With PBE, we obtain for PtRuGeSi (No. 6) a volume of 15.3 Å³/atom.
With PBEsol, we obtain for La2Ni7 (R-3m) (-1% biaxial strain in the (0001) plane) a volume of 14.1 Å³/atom. In experiments on unstrained La2Ni7 (P63/mmc), the volume is 15.12 Å³/atom (diffraction).